First-principles data

C2 Mo3 V1 (Pc, no. 7), +2% isotropic strain within the (001) plane by DFT-PBEsol → lattice constant a 4.744 Å, lattice constant b 6.066 Å, c 5.051 Å, crystal density 8.291 g/cm3, nearest-neighbor distance averaged over all atoms 2.053 Å, shortest Mo–neighbor distance in the first coordination shell 2.070 Å
Se4 V1 Zr1 (P-6m2, no. 187) by vdW-DF2 (remark: doubtful: it includes the strain energy of another functional's geometry) → formation energy -0.85 eV per atom
In5PAs2Sb2 (Cm), -1.2% biaxial strain in the (010) plane by PET-OMat-S (machine-learned potential) → E(ε) − E(0) 2.579 meV atom⁻¹, half-trace of the in-plane stress tensor (compression negative) -1.101 GPa
MgTe (Fm-3m) by AM05 → volume per atom 25.9 Å3/atom [experiment: MgTe (P63mc): volume = 32.42 Å³/atom (diffraction)]
BiSb3S6, sheet by HSE06@PBE → calculated direct gap E<sub>g</sub>,dir 1.919 eV
N3 P2 Y5 (R-3m, no. 166) by DFT-PBE (remark: doubtful: it includes the strain energy of another functional's geometry) → formation energy -1.54 eV per atom
S4 Sn1 Zr1, isolated sheet, in-plane uniaxial ε = +2%, ⊥ shortest lattice translation by GLLB-SC → reciprocal of the direction-averaged inverse hole effective mass 0.412 m₀
ScInYGaN4 (P2/m), +1.6% uniaxial strain along [100] by DFT-PBEsol → calculated energy gap 0.18 eV
Ba4Zr3TiO12 (P4/mmm) by DFT-r2SCAN → electron effective mass 0.78 m₀
Re1 S1 Te1 (P6<sub>3</sub>mc, no. 186) by PBE+D3(BJ) → crystal density 9.658 g/cm3, nearest-neighbor distance averaged over all atoms 2.500 Å, lattice constant a 3.236 Å, c 13.11 Å, ⟨d<sub>NN</sub>⟩ (Re site, 6-fold coordination) 2.571 Å
Ge5 Si7 (P3m1, no. 156) by GFN1-xTB (tight binding) → elastic constant C<sub>33</sub> 155.7 GPa, elastic constant C<sub>44</sub> 30.23 GPa
Hg1 Te1 (P3<sub>2</sub>21, no. 154), +1% isotropic strain within the (0001) plane by DFT-PBEsol (remark: doubtful) → average high-frequency dielectric constant 13.90, long-wavelength refractive index n<sub>∞</sub> averaged over polarisation directions 3.728 [experiment: unstrained Hg1 Te1 (F-43m): refractive index = 3.7; unstrained Hg1 Te1 (phase not stated): electronic permittivity = 15.2 (77 K, reflectance)]
TaNb2N3 (P-3m1) by LAK → calculated energy gap 0.00 eV
Ge2 Si2 Ta1 W1 (Cm, no. 8) by DFT-PBEsol → volume per atom 14.6 Å3/atom
Br2 Hf1 Mn1 O2 (Pmm2, no. 25), uniaxial strain ∥ [010]: +2.4% by rev-vdW-DF2 (remark: doubtful) → reciprocal of the direction-averaged inverse hole effective mass 1.890 m₀
Cu2 I1 La2 (P-6m2, no. 187) by DFT-PBE → D(E) averaged from about 0.2 eV below to about 0.2 eV above E<sub>F</sub> 0.747 states/eV per atom